formula  space group  case  functional  remark  result  experiment
VPO5  P4/n  -  DFT-r2SCAN  doubtful: it includes the strain energy of another functional's geometry  total energy with respect to the C2/c structure -64.54 meV atom⁻¹  -
3R-molybdenum diselenide  -  -  r²SCAN+rVV10  without LO-TO splitting  highest phonon wavenumber at q = 0 (without LO–TO splitting) 352 1/cm  MoSe2 (bilayer, P63/mmc): highest zone-centre phonon 354 cm⁻¹ (few layers, 2 layers, 4 K, near-resonant Raman)
hexagonal NbTiSi2  P-6m2  -  DFT-PBE  without LO-TO splitting  highest phonon wavenumber at q = 0 (without LO–TO splitting) 410 1/cm  -
Mo2Se3S  -  2D slab  DFT-PBEsol  -  calculated Eg^dir 1.589 eV  -
hexagonal yttrium disilicide  -  -  DFT-PBE  -  density of states within about 0.2 eV of the Fermi energy 0.586 states/eV per atom  -
hexagonal Nb4TaN5  P-6m2  -  RPBE  -  density of states within about 0.2 eV of the Fermi energy 0.091 states/eV per atom  -
tetragonal GaAlP2  P-4m2  +1% isotropic strain within the (001) plane  TASK  -  hole effective mass (harmonic mean over directions) 0.312 m₀  -
trigonal Cd4Mg2SeS5  P3m1  -  MACE-MPA-0+D3(BJ) (machine-learned potential)  -  GH 13.22 GPa; Hill-averaged Young's modulus 36.76 GPa; C11 79.71 GPa; C12 45.77 GPa; C13 40.40 GPa; C33 87.98 GPa  -
tetragonal CoRh  P4/mmm  at a pressure of 3 GPa  DFT-PBEsol  -  magnetic moment 0.91 μB/atom  -
trigonal MgZn2S2Se  P3m1  -  HSEsol  -  calculated Eg^dir 2.844 eV  -
rhombohedral ScInO3  R-3c  -  SevenNet-l3i5 (machine-learned potential)  -  ΔEf -2.41 eV per atom  -
tetragonal Ba2SbTaO6  P4/mmm  at a pressure of 8 GPa  DFT-r2SCAN  -  average volume per atom 14.3 A^3/atom  -
tetragonal Hf2Sn2PI  P4mm  -  DFT-PBE  without LO-TO splitting  highest phonon wavenumber at q = 0 (without LO–TO splitting) 229 1/cm  -
tetragonal Li2SrGa2  I4/mmm  +3% isotropic strain within the (001) plane  DFT-PBEsol  -  average volume per atom 22.3 A^3/atom  -
monoclinic GeSiO4  Cm  -3% (100) biaxial strain, out-of-plane dimension fixed  DFT-PBE  -  average nearest-neighbor distance 1.667 Å; minimum first-shell distance around Si 1.627 Å; distance from silicon to the furthest atom in its first coordination sphere 1.650 Å  -
trigonal LiCaGaAs2  P3m1  -  PBE+D3  without LO-TO splitting  highest phonon wavenumber at q = 0 (without LO–TO splitting) 372 1/cm  -
Al2TeSe  P63mc  -  r²SCAN+D3(BJ)  -  ΔEf -0.58 eV per atom  -
orthorhombic InGa4P5  Imm2  -  DFT-PBE  -  average volume per atom 21.9 A^3/atom  -
rhombohedral Zn6AlBi  R-3m  -  PET-MAD-S 1.6 (machine-learned potential)  -  C11 96.74 GPa; C12 73.32 GPa; C13 41.06 GPa; C33 105.8 GPa; C44 -4.90 GPa  -
trigonal Zn3SSeTe  P3m1  +1.5% (0001) biaxial strain, out-of-plane dimension fixed  GW (G0W0@PBE)  -  calculated Eg^dir 0.821 eV  -
α-mercuric iodide  P42/nmc  +2.4% isotropic strain within the (001) plane  vdW-DF-cx  doubtful: it relaxed to a cell whose proportions differ from the given one's by over 8%  average volume per atom 37.5 A^3/atom  unstrained HgI2 (P42/nmc): volume 39.46 Å³/atom (diffraction)
Li2ZrF6  P-31m  -  DFT-PBEsol  -  calculated Eg^dir 6.899 eV  -
trigonal CrTiNbN3  P3m1  +2% isotropic strain within the (11-20) plane  PET-OMat-S (machine-learned potential)  -  strain energy Es 9.585 meV atom⁻¹; average of the two in-plane principal stresses (tension taken as positive) 7.702 GPa  -
rutile HfO2  P42/mnm  -  DFT-PBE  doubtful: it includes the strain energy of another functional's geometry  total energy with respect to the Pca21 structure -5.05 meV atom⁻¹  -
Al2CS  R3m  +2% uniaxial strain along [11-20], other dimensions held  PBE0  -  calculated band gap Eg 2.34 eV  -
orthorhombic Al3AsSb2  Imm2  -  DFT-PBE  -  ΔEf -0.28 eV per atom  -
tetragonal InAlN2  I-42d  -  PET-OMat-S (machine-learned potential)  -  average volume per atom 13.1 A^3/atom  -
trigonal AuScAsCl  P3m1  -  rev-vdW-DF2  -  density of states within about 0.2 eV of the Fermi energy 0.827 states/eV per atom  -
monoclinic BST50  Pm  -  DFT-PBEsol  -  average volume per atom 12.3 A^3/atom  -
rhombohedral Zn2SSe  R3m  -  DFT-PBEsol  -  wavenumber of the lowest-lying optical phonon at the Brillouin zone centre (negative if imaginary) 60.91 1/cm  -
monoclinic BaZrSb6  C2/m  +2.4% (001) biaxial strain, out-of-plane dimension fixed  RPBE  -  calculated band gap Eg 0.00 eV  -
Cd3SeTe2  P-6m2  -  DFT-PBEsol  -  calculated band gap Eg 0.00 eV  -